Calculated properties

CdZnS$_{2}$ in P3m1 / LDA / atomic volume 21.0 A^3/atom
NbN in I41md, -2.25% biaxial strain in the (001) plane / PET-OMAD-S (machine-learned potential) / atomic volume 10.3 A^3/atom [experiment: unstrained NbN (Fm-3m): volume 10.57 Å³/atom (diffraction)]
GeBi2Sb2Te7 in P-3m1, -3.6% biaxial strain in the (0001) plane / LDA / atomic volume 29.6 A^3/atom
NiO in R$\bar{3}$m / GGA-PBE / atomic volume 9.2 A^3/atom [experiment: NiO (Fm-3m): volume 9.11 Å³/atom (diffraction)]
InGaN$_{2}$ in P$\bar{4}$m2 / LDA / atomic volume 12.9 A^3/atom
TiMnRh$_{6}$ in P6$_{3}$/mmc / GGA-PBE / atomic volume 14.0 A^3/atom
In$_{2}$GaAlO$_{6}$ in R3 / GGA-PBEsol / atomic volume 10.6 A^3/atom
YScInN3 in P-3m1, +2% biaxial strain in the (0001) plane / PET-OMAD-S (machine-learned potential) / atomic volume 13.0 A^3/atom
LN-type ZnSnO$_{3}$ / GGA-PBEsol / atomic volume 11.3 A^3/atom
Pd$_{5}$PtGeSi$_{2}$ in Amm2 / GGA-PBE / atomic volume 15.0 A^3/atom
PbSrZr$_{2}$O$_{6}$ in Cm / GGA-PBE / atomic volume 14.9 A^3/atom
NiAs-type CoSb in P63/mmc / LDA / atomic volume 15.9 A^3/atom [experiment: volume 17.03 Å³/atom (diffraction)]
MgSn$_{2}$O$_{5}$ in Cmcm / PW91 / atomic volume 13.9 A^3/atom
SrHgPCl in Pmm2 / GGA-PBE / atomic volume 29.4 A^3/atom
YPtMg in P$\bar{6}$2m / WC / atomic volume 20.8 A^3/atom
CrNb$_{2}$CN$_{2}$ in Immm / GGA-PBEsol / atomic volume 10.1 A^3/atom
CuTaS$_{3}$ in Pnma, biaxial ε$_{∥}$ = -1.2%, (001) plane / GGA-PBEsol / atomic volume 18.8 A^3/atom [experiment: unstrained CuTaS3 (Pnma): volume 19.80 Å³/atom (diffraction)]
ZrGeO4 in Cmmm, at 3 GPa / GGA-PBEsol / atomic volume 11.0 A^3/atom [experiment: ZrGeO4 (I41/a) at ambient pressure: volume 10.41 Å³/atom (diffraction)]
TaAl$_{2}$ in P6/mmm / PET-OMAD-S (machine-learned potential) / atomic volume 15.9 A^3/atom
Ru in Fm$\bar{3}$m / EAM (force field) / atomic volume 14.3 A^3/atom [experiment: Ru (P63/mmc): volume 13.57 Å³/atom (diffraction)]
Ga$_{3}$AlP$_{3}$As in Cm, biaxial ε$_{∥}$ = +2%, (001) plane / PET-OMat-S+D3(BJ) (machine-learned potential) / atomic volume 21.3 A^3/atom
Li$_{2}$NbBiO$_{6}$ in R$\bar{3}$, +1.5% [0001] uniaxial strain / GGA-PBEsol / atomic volume 11.3 A^3/atom
Nb$_{4}$VN$_{5}$ in P$\bar{6}$m2, biaxial ε$_{∥}$ = +1%, (0001) plane / GGA-PBEsol / atomic volume 10.4 A^3/atom
In3Ga in Cmmm / GGA-PBEsol / atomic volume 23.5 A^3/atom